Calculated properties

zinc-blende InP (F-43m) | r2SCAN | Hill-averaged shear modulus GH: 34.73 GPa | Hill-averaged Young's modulus: 89.12 GPa | elastic constant C11: 98.50 GPa | elastic constant C12: 53.48 GPa | elastic constant C44: 46.45 GPa | VRH Poisson's ratio: 0.283; vs lab value: shear modulus 34.3 GPa (isotropic average of measured elastic constants), Young's modulus 86 GPa, C11 101.1 GPa (zincblende, 300 K), C12 56.1 GPa (zincblende, 300 K), C44 45.6 GPa (298 K), Poisson's ratio 0.36
Heusler Co2FeSi | r2SCAN | electronic DOS in a window of about ±0.4 eV centered on the Fermi energy: 0.311 states/eV per atom | spin polarisation near the Fermi level: -11.08 % | maximum spin magnetic moment on a single atom: 3.124 μ_B; vs lab value: ordered moment 2.6 μB (L2_1 full Heusler, for Fe, 300 K, XMCD at L2)
spinel CdIn2O4 (Fd-3m, No. 227), Zn_{i}^{0}, 28-atom host supercell, chemical potentials taken from the elemental phases | LDA (remark: doubtful: it includes the strain energy of another functional's geometry) | defect formation energy: 1.7 eV
F6 Li1 Tc1 (Fm-3m, No. 225) | r²SCAN-L | electronic DOS in a window of about ±0.4 eV centered on the Fermi energy: 0.997 states/eV per atom
MgCdS2 (Pna21), (100) surface, 3.5 Å film | SCAN | computed Eg^dir: 3.270 eV
Ag1 Al2 Ni1 (P4/mmm, No. 123), Fe_{Ni}, substitution level 1/8 | PBEsol (remark: doubtful) | net magnetic moment of the simulation cell (spin only): 0.332 μ_B
As1 Cu3 Se4 (P-43m, No. 215) | PBEsol | formation energy per atom: -0.1 eV/atom; vs lab value: As1 Cu3 Se4 (I-42m): formation enthalpy -150 kJ/mol (at 298 K, by electromotive force measurements)
C5 Nb1 Ta2 V2 (I4/mmm, No. 139) | PET-OMat-S (machine-learned potential) (remark: without LO-TO splitting) | top zone-centre optical mode: 710 cm-1
Ta3Nb2N5 (P-6m2) | HISS | electronic DOS in a window of about ±0.4 eV centered on the Fermi energy: 0.026 states/eV per atom
Nb4MoGe3 (C2/c), neutral Ge-on-Mo antisite, 32-atom cell, from the pure elements | HSE06 (remark: doubtful: it includes the strain energy of another functional's geometry) | defect formation energy: 1.2 eV
Al1 Mg3 Pd4 (I4/mmm, No. 139), V_{Mg}^{0} (14-fold site), cell size N_atoms = 32 | r²SCAN+D3(BJ) | electronic DOS in a window of about ±0.4 eV centered on the Fermi energy: 0.352 states/eV per atom
In2 N1 Zr4 (101) surface (I41/amd, No. 141), film thickness 8.7 Å | r²SCAN+D3(BJ)-ATM+SOC (remark: doubtful: it includes the strain energy of another functional's geometry) | surface energy γ: 1.9 J/m2
Al1 Co2 Ni1 Pt2 (010) surface (C2/m, No. 12), film thickness 3.7 Å | PBEsol+DMFT | largest lasting magnetic moment of any d shell in the paramagnetic regime: 1.727 μ_B | maximum instantaneous local moment of a d shell: 1.921 μ_B | QP mass enhancement: 8.252
Cd1 S1 (R3m, No. 160), Bi_{S} (site 3 of 3), substitution level 1/12 | PET-OMat-S (machine-learned potential) | substitution energy E_sub: 2.7 eV
C1 Mn4 (Pm-3m, No. 221) | BEEF-vdW | electronic DOS in a window of about ±0.4 eV centered on the Fermi energy: 1.375 states/eV per atom | spin polarisation near the Fermi level: 28.05 % | maximum spin magnetic moment on a single atom: 3.282 μ_B
Al1 Fe1 I2 Y2 (Cm, No. 8) | HSE06+D3(BJ) | maximum spin magnetic moment on a single atom: 2.813 μ_B